Calculated properties

Calculations on Hf2Zr2CN3 in P-6m2 with PET-OMat-S (machine-learned potential) (remark: without LO-TO splitting) yield a maximum zone-center phonon frequency (no LO-TO splitting) of 530 cm-1.
With DFT (PBEsol), we obtain for willemite-II silicon nitride (remark: without LO-TO splitting) a maximum zone-center phonon frequency (no LO-TO splitting) of 923 cm-1. When Si3N4 (P63/m) is measured, the highest zone-centre phonon is 1047 cm⁻¹ (Raman).
With PET-OMAD-S (machine-learned potential), we obtain for ordered Si0.5Ge0.5 in R-3m, no. 166 (remark: without LO-TO splitting) a maximum zone-center phonon frequency (no LO-TO splitting) of 459 cm-1. In the lab, Si0.5Ge0.5 (diamond-type random alloy, Fd-3m) shows a highest zone-centre phonon of 490 cm⁻¹ (film, 300 K, Raman scattering).
Calculations on GeSi4C7 in P-6, no. 174 with GFN1-xTB (tight binding) (remark: doubtful: it relaxed to a cell whose proportions differ from the given one's by over 8%; without LO-TO splitting) yield a maximum zone-center phonon frequency (no LO-TO splitting) of 1116 cm-1.
With rev-vdW-DF2, we obtain for beta-InSe in P63/mmc (remark: without LO-TO splitting) a maximum zone-center phonon frequency (no LO-TO splitting) of 219 cm-1. As measured, it has a highest zone-centre phonon of 227 cm⁻¹ (micro-Raman at room temperature).
With PET-OMAD-S (machine-learned potential), we obtain for Ta4WTiC6 in P3m1 (remark: without LO-TO splitting) a maximum zone-center phonon frequency (no LO-TO splitting) of 709 cm-1.
Calculations on Al2NP in P3m1 with optB88-vdW (remark: without LO-TO splitting) yield a maximum zone-center phonon frequency (no LO-TO splitting) of 630 cm-1.
Calculations on Na5YSe2S2 in P2_1, no. 4 with PET-OMat-S (machine-learned potential) (remark: without LO-TO splitting) yield a maximum zone-center phonon frequency (no LO-TO splitting) of 301 cm-1.
With DFT (PBE), we obtain for YSc2InN4 in P2/m (+1% uniaxial strain along [001], other dimensions held) (remark: without LO-TO splitting) a maximum zone-center phonon frequency (no LO-TO splitting) of 587 cm-1.
With PET-MAD-S 1.6 (machine-learned potential), we obtain for half-Heusler MgCuSb (ε_biax = +1.5% in the (001) plane, all other strains zero) (remark: without LO-TO splitting) a maximum zone-center phonon frequency (no LO-TO splitting) of 205 cm-1.
Calculations on Ta6ZrSiC4 in P-6m2 with MACE-MPA-0 (machine-learned potential) (remark: without LO-TO splitting) yield a maximum zone-center phonon frequency (no LO-TO splitting) of 565 cm-1.
Calculations on GaAl3N4 in Pmm2 with PET-MAD-S 1.6 (machine-learned potential) (remark: without LO-TO splitting) yield a maximum zone-center phonon frequency (no LO-TO splitting) of 761 cm-1.
Calculations on BaPbZrSnO6 in Pmmm, no. 47 with MACE-MPA-0 (machine-learned potential) (remark: without LO-TO splitting) yield a maximum zone-center phonon frequency (no LO-TO splitting) of 716 cm-1.
With DFT (r2SCAN), we obtain for SiC7 in P-43m, no. 215 (remark: without LO-TO splitting) a maximum zone-center phonon frequency (no LO-TO splitting) of 1250 cm-1.
Calculations on ScIn3N4 in Pm-3m (+2.4% uniaxial strain along [111]) with DFT (LDA) (remark: without LO-TO splitting) yield a maximum zone-center phonon frequency (no LO-TO splitting) of 492 cm-1.
Calculations on Ta2SbVO10 in Pm, no. 6 with MACE-MPA-0 (machine-learned potential) (remark: without LO-TO splitting) yield a maximum zone-center phonon frequency (no LO-TO splitting) of 847 cm-1.
With DFT (PBEsol), we obtain for GeSn2N4 in P21/m (remark: without LO-TO splitting) a maximum zone-center phonon frequency (no LO-TO splitting) of 832 cm-1.
Calculations on SnC3O8 in C2, no. 5 with SevenNet-0 (machine-learned potential) (remark: without LO-TO splitting) yield a maximum zone-center phonon frequency (no LO-TO splitting) of 1157 cm-1.
Calculations on W2Ni in Fm-3m with DFT (r2SCAN) (remark: without LO-TO splitting) yield a maximum zone-center phonon frequency (no LO-TO splitting) of 181 cm-1.
With DFT (PBEsol), we obtain for ordered In0.5Ga0.5N in Pmc2_1, no. 26 (uniaxial [010] strain of +1.5%) (remark: without LO-TO splitting) a maximum zone-center phonon frequency (no LO-TO splitting) of 642 cm-1.
Calculations on HfPtSi in Pnma (+1.5% biaxial strain in the (001) plane, other dimensions held) with DFT (PBEsol) (remark: without LO-TO splitting) yield a maximum zone-center phonon frequency (no LO-TO splitting) of 377 cm-1.
With DFT (PBEsol), we obtain for SnAu3 in I4/mmm, no. 139 (remark: without LO-TO splitting) a maximum zone-center phonon frequency (no LO-TO splitting) of 127 cm-1.
With AM05, we obtain for AuIn2 in Fm-3m (remark: without LO-TO splitting) a maximum zone-center phonon frequency (no LO-TO splitting) of 132 cm-1.
Calculations on a sheet of WSSe (+1% biaxial strain in its plane) with GFN1-xTB (tight binding) (remark: without LO-TO splitting) yield a maximum zone-center phonon frequency (no LO-TO splitting) of 417 cm-1.
Calculations on smithsonite (zinc carbonate) in R-3c, no. 167 with PET-MAD-S 1.6 (machine-learned potential) (remark: without LO-TO splitting) yield a maximum zone-center phonon frequency (no LO-TO splitting) of 1390 cm-1. In the lab, it shows a highest zone-centre phonon of 1408 cm⁻¹ (powder, Raman).
With PET-OMAD-S+D3(BJ) (machine-learned potential), we obtain for ordered Ge2.5Si0.5N4 in R-3m, no. 166 (remark: without LO-TO splitting) a maximum zone-center phonon frequency (no LO-TO splitting) of 869 cm-1.
Calculations on Be2MnCo in Fm-3m with MACE-MPA-0 (machine-learned potential) (remark: without LO-TO splitting) yield a maximum zone-center phonon frequency (no LO-TO splitting) of 489 cm-1.
Calculations on InTe (indium monotelluride) in C2/m, no. 12 (same cell size and shape as InSe) with PBE+D3(BJ) (remark: without LO-TO splitting) yield a maximum zone-center phonon frequency (no LO-TO splitting) of 214 cm-1.
Calculations on NbWO5 in Amm2 with CHGNet 0.3.0 (machine-learned potential) (remark: without LO-TO splitting) yield a maximum zone-center phonon frequency (no LO-TO splitting) of 695 cm-1.
Calculations on ScInN2 in R-3m with WC (remark: without LO-TO splitting) yield a maximum zone-center phonon frequency (no LO-TO splitting) of 576 cm-1.
With DFT (LDA), we obtain for θ-CuGa2 (ε_biax = +4.5% in the (001) plane) (remark: without LO-TO splitting) a maximum zone-center phonon frequency (no LO-TO splitting) of 246 cm-1.
With DFT (PBEsol), we obtain for ceria (cerium(IV) oxide) in Fm-3m, no. 225 (ε_biax = +0.5% in the (111) plane) (remark: without LO-TO splitting) a maximum zone-center phonon frequency (no LO-TO splitting) of 432 cm-1. Experiment gives unstrained CeO2 (fluorite, Fm-3m) a highest zone-centre phonon of 465 cm⁻¹.